Calculated properties

Q: What does GW (G0W0@PBE) give for orthorhombic ordered Sn0.5Ge0.5O2 [Cmmm] (+1.5% uniaxial strain along [010])?
A: The theoretical VBM–CBM gap is 1.90 eV.

Q: What does PBE give for tetragonal BaO2 [I4/mmm] (+1.6% biaxial strain in the (100) plane, other dimensions held)?
A: The theoretical VBM–CBM gap is 2.29 eV.

Q: What does PBE give for 4H-zinc monosulfide (started as P63mc)?
A: The theoretical VBM–CBM gap is 2.04 eV.
Experiment gives it a band gap of 3.85 eV (4H).

Task: estimate the WC result for PtAgCuTa [Pmmm].
Answer: theoretical VBM–CBM gap 0.00 eV

Q: What does PBE give for tetragonal LaLuAl2O6 [I-42m] (+2.4% biaxial strain in the (100) plane)?
A: The theoretical VBM–CBM gap is 3.57 eV.

Task: estimate the LDA (VWN) result for CoPtPdNi [Pmmm].
Answer: theoretical VBM–CBM gap 0.00 eV

Q: What does LDA give for rhombohedral strontium titanium trioxide [R3m] (remark: doubtful)?
A: The theoretical VBM–CBM gap is 1.86 eV.
Experiment gives SrTiO3 (perovskite, Pm-3m) a band gap of 3.3 eV.

Q: What does PBEsol give for tetragonal ordered Sn0.5Ge0.5 [I-4m2] (+2.4% biaxial strain in the (001) plane, other dimensions held)?
A: The theoretical VBM–CBM gap is 0.00 eV.

Q: What does GW (G0W0@PBE) give for B3 beryllium selenide?
A: The theoretical VBM–CBM gap is 3.89 eV.
In the lab, it shows a band gap of 4.2 eV.

Q: What does PBE+D3(BJ) give for rhombohedral WReS4 [R3m]?
A: The theoretical VBM–CBM gap is 0.00 eV.

Task: estimate the PBEsol result for orthorhombic copper cobalt tin sulphide [Fmm2] (+3% uniaxial strain along [010], other dimensions held).
Answer: theoretical VBM–CBM gap 0.00 eV

Task: estimate the GFN1-xTB (tight binding) result for rhombohedral B4N3P [R-3m] (+1.5% shear strain between [1-100] and [11-20]).
Answer: theoretical VBM–CBM gap 2.38 eV

Task: estimate the PBE0@PBE result for trigonal ordered Ba0.5Sr0.5Cd2As2 [P-3m1] (at 2 GPa).
Answer: theoretical VBM–CBM gap 1.53 eV

Q: What does WC give for monoclinic ordered AlP0.5As0.25Sb0.25 [Cm]?
A: The theoretical VBM–CBM gap is 0.71 eV.

Task: estimate the GLLB-SC result for monoclinic ordered W0.25Mo0.75S0.5Se1.5 [Cm] (-4.5% biaxial strain in the (100) plane).
Answer: theoretical VBM–CBM gap 1.43 eV

Task: estimate the r2SCAN result for orthorhombic Ti8CN3 [C222] (+3.6% biaxial strain in the (001) plane, other dimensions held).
Answer: theoretical VBM–CBM gap 0.00 eV

Task: estimate the PW91 result for hexagonal MgZn2O3 [P63mc] (at 3 GPa).
Answer: theoretical VBM–CBM gap 1.54 eV
Experiment gives MgZn2O3 (alloy, P63mc) a band gap of 3.99 eV (film, optical transmission).

Task: estimate the r2SCAN result for TiMoRu3Ir3 [P4mm].
Answer: theoretical VBM–CBM gap 0.00 eV

Task: estimate the rSCAN result for LaCoO3 [Imma] (no spin).
Answer: theoretical VBM–CBM gap 0.49 eV
Experimentally, LaCoO3 (R-3c) has a band gap of 0.3 eV (at an unstated temperature, by optical conductivity).

Q: What does GW (G0W0@PBE) give for CuPt-ordered Ga0.5Al0.5As [R3m] (+3% uniaxial strain along [0001])?
A: The theoretical VBM–CBM gap is 1.28 eV.

Task: estimate the r2SCAN result for orthorhombic Ta2NbPS10 [Pmm2] (at 1.5 GPa).
Answer: theoretical VBM–CBM gap 0.00 eV

Q: What does LDA give for orthorhombic ordered In0.5Al0.5N [Pmc21]?
A: The theoretical VBM–CBM gap is 1.62 eV.
When In0.5Al0.5N (alloy, wurtzite, P63mc) is measured, the optical gap is 2.56 eV (film, sputtered on sapphire, degenerate n-type 10^20-10^21 cm-3, Burstein-Moss shifted).

Task: estimate the PBEsol result for wurtzite InN [P63mc] (-2% biaxial strain in the (10-10) plane).
Answer: theoretical VBM–CBM gap 0.00 eV
Experiment gives unstrained InN (P63mc) a band gap of 0.7 eV (approximate).

Q: What does r2SCAN give for rhombohedral chromic fluoride [R-3c]?
A: The theoretical VBM–CBM gap is 2.13 eV.